Calculated properties

| compound | space group | system | expt. | method | result |
|---|---|---|---|---|---|
| Ag2ZnSiTe4 | I-4 | I substituting for Te, 1 in 20 | - | r2SCAN | lattice parameter a 6.342 Å; c 12.03 Å; average bond length at the dopant site (4 nearest neighbors) 2.921 Å; atomic volume change ΔΩ/Ω0 1.186 % |
| rhombohedral Sr2PAt | #166 | - | - | r2SCAN | lattice parameter a 4.560 Å; c 24.05 Å |
| orthorhombic dilithium oxide | #62 | - | - | r2SCAN | lattice parameter a 5.055 Å; lattice parameter b 3.090 Å; c 5.813 Å |
| monoclinic ordered Mg0.25Zn0.75O | #9 | - | - | r2SCAN | lattice parameter a 6.483 Å; lattice parameter b 11.23 Å; c 6.110 Å |
| Sc2HfIr9 | P4/mmm | Pt substituting for Ir (site 1 of 4), 1 in 18 | - | r2SCAN | lattice parameter a 3.931 Å; c 11.78 Å; average bond length at the dopant site (12 nearest neighbors) 2.785 Å; atomic volume change ΔΩ/Ω0 0.195 % |
| monoclinic AgNCO | #11 | Li replacing Ag, 1 out of 8 | - | r2SCAN+D3(BJ) | lattice parameter a 3.334 Å; atomic volume change ΔΩ/Ω0 -1.500 % |
| cubic ReCdBa2O6 | #225 | Sr replacing Ba, 1 out of 8 | - | r2SCAN | lattice parameter a 8.322 Å; average bond length at the dopant site (12 nearest neighbors) 2.915 Å; atomic volume change ΔΩ/Ω0 -0.599 % |
| trigonal PtTaSSe3 | #156 | - | - | r2SCAN+D3(BJ) | lattice parameter a 3.569 Å; c 11.77 Å |
| orthorhombic Cu6Au5Pt | #71 | - | - | r2SCAN | lattice parameter a 3.984 Å; lattice parameter b 7.258 Å; c 11.88 Å |
| CoPd | P-6m2 | Al substituting for Co (next to 9 Co and 3 Pd), 25% Al | - | PBEsol | lattice parameter a 2.701 Å; c 16.58 Å; average bond length at the dopant site (12 nearest neighbors) 2.603 Å; atomic volume change ΔΩ/Ω0 2.756 % |
| HfVF6 | Fm-3m | - | a = 8.042 Å (diffraction) | HSE06 | lattice parameter a 8.159 Å |
| hexagonal AuBaGe | #194 | Rb replacing Ba, 5.56% Rb doping | - | r2SCAN | lattice parameter a 4.456 Å; c 9.860 Å; average bond length at the dopant site (12 nearest neighbors) 3.608 Å; atomic volume change ΔΩ/Ω0 0.244 % |